Simulation summary

O2Si (space group C2)
functional: PBE+D3(BJ)
theoretical smallest valence-to-conduction band gap at the same k-point: 5.708 eV
experimental value: O2Si (P42/mnm): optical gap 8.75 eV (single crystal, 290 K, optical absorption threshold)

AlGd2O6Ti (space group Fm-3m)
functional: PBEsol
mean atomic volume: 11 A^3/atom

Ba2HfTiSe6 (space group P-3m1), +1% uniaxial strain along [0001]
functional: MACE-MPA-0 (machine-learned potential)
ΔE vs. the undeformed cell: 0.646 meV per atom
longitudinal stress in uniaxial tension (+) or compression (−): 0.731 GPa

AlCdInO4 (space group R3m), uniaxial strain ∥ [0001]: -0.5%
functional: MACE-MPA-0 (machine-learned potential)
ΔE vs. the undeformed cell: 0.194 meV per atom
longitudinal stress in uniaxial tension (+) or compression (−): -0.982 GPa

S3SeSn4, atomically thin sheet
functional: RPBE
remark: doubtful
E_vac − E_VBM: 4.0 eV

Bi2Hg3 (space group P-3m1)
functional: PET-OMAD-S (machine-learned potential)
remark: doubtful: it relaxed to a cell whose proportions differ from the given one's by over 8%
compression modulus: 33 GPa

BaO6PbSnZr (space group Pmm2)
functional: PBE
electron effective mass m*: 0.42 m₀

KLaO6Zr2 (space group I-42m), +3% biaxial strain parallel to (100)
functional: PBEsol
remark: doubtful
electron effective mass m*: 1.46 m₀

8H-CSi, uniaxial strain ∥ [1-100]: -1%
functional: Vashishta (force field)
mean atomic volume: 10 A^3/atom
experimental value: unstrained CSi (8-layer polytype, P63mc): volume 10.34 Å³/atom (diffraction)

Ca2CrO6Ti (space group P4/mmm)
functional: r²SCAN
remark: doubtful: it includes the strain energy of another functional's geometry
E_form: -3.0 eV per atom

AsKO2 (space group R-3m)
functional: HSE06@PBE
theoretical smallest valence-to-conduction band gap at the same k-point: 2.911 eV

δ-WN (space group P-6m2)
functional: PBE
mean magnitude of the group velocity on the Fermi surface: 6.974 10⁵ m/s

Ge2Sn2S3Se (space group Pm), at 6 GPa
functional: PBEsol
cell length a: 6.633 Å
b-axis length: 3.835 Å
c-axis length: 6.744 Å
mass per unit volume: 5.719 g/cm^3
mean nearest-neighbor separation: 2.646 Å
minimum first-shell distance around S: 2.554 Å

O3Pr2 (space group P-3m1)
functional: SevenNet-0 (machine-learned potential)
mean atomic volume: 16 A^3/atom
experimental value: O3Pr2 (P321): volume 15.40 Å³/atom (diffraction)

AlGa3N4 (space group P3m1), +2% biaxial strain parallel to (0001)
functional: GFN1-xTB (tight binding)
remark: without LO-TO splitting
highest-frequency Γ mode without LO–TO splitting: 513 1/cm

CoFeN2 (space group P-4m2), +2.4% biaxial strain parallel to (001)
functional: PBE
mean atomic volume: 10 A^3/atom

BaZrAu4Al4 (space group P4mm), at 6 GPa
functional: MACE-MPA-0 (machine-learned potential)
mean atomic volume: 19 A^3/atom

AgLiCl2 (space group R-3m)
functional: PBEsol
cell length a: 3.725 Å
c-axis length: 18.47 Å
mass per unit volume: 4.167 g/cm^3
mean nearest-neighbor separation: 2.611 Å
minimum first-shell distance around Ag: 2.719 Å
longest Ag bond length in the first coordination shell: 2.719 Å

Pd2Sn2TiZr (space group P-4m2)
functional: PET-MAD-S 1.6 (machine-learned potential)
mean atomic volume: 21 A^3/atom

B2W (space group R-3m)
functional: SevenNet-0 (machine-learned potential)
E_form: -0.4 eV per atom

AlGa2O6Sc (space group R3), -2.25% biaxial strain parallel to (0001)
functional: LDA
ΔE vs. the undeformed cell: 15.14 meV per atom
average in-plane stress (tensile positive): -11.46 GPa

FeNi2Pt (space group Pmm2)
functional: PBEsol
mean atomic volume: 12 A^3/atom

MnFe2Co2Ni7 (space group Pmmm)
functional: MACE-MPA-0 (machine-learned potential)
mean atomic volume: 11 A^3/atom

C2MoSi (space group P-4m2)
functional: PBE
mean atomic volume: 12 A^3/atom

WTaS3Se (space group P3m1)
functional: LDA
mean atomic volume: 18 A^3/atom

FeMnNi2 (space group Pmmm), -2% biaxial strain parallel to (100)
functional: PBEsol
density of states N(E) averaged over approximately E_F ± 0.2 eV: 0.991 states/eV per atom
spin polarization around the Fermi energy: -34.35 %
largest on-site spin moment: 3.171 Bohr magnetons

N5NbTi3Zr (space group I4mm)
functional: MACE-MPA-0 (machine-learned potential)
C44: 91.30 GPa

AuCuSn2 (space group Pnnm), uniaxial strain ∥ [010]: -2%
functional: RPBE
density of states N(E) averaged over approximately E_F ± 0.2 eV: 0.311 states/eV per atom

BiNPbZr (space group P3m1)
functional: PET-OMAD-S (machine-learned potential)
E_form: -0.6 eV per atom

SSe3TaW (space group P3m1), uniaxial strain ∥ [11-20]: -3%
functional: PBE+D3(BJ)
cell length a: 3.312 Å
c-axis length: 12.59 Å
mass per unit volume: 8.968 g/cm^3
mean nearest-neighbor separation: 2.509 Å
minimum first-shell distance around Ta: 2.560 Å
longest Ta bond length in the first coordination shell: 2.584 Å

Ge15Si (space group P3m1), (0001)-plane biaxial strain: +2%, cell clamped out of plane
functional: GFN1-xTB (tight binding)
theoretical bandgap: 0.0 eV

WO3 (space group Pm-3m), -1.2% uniaxial strain along [111]
functional: PBE
remark: without LO-TO splitting
highest-frequency Γ mode without LO–TO splitting: 561 1/cm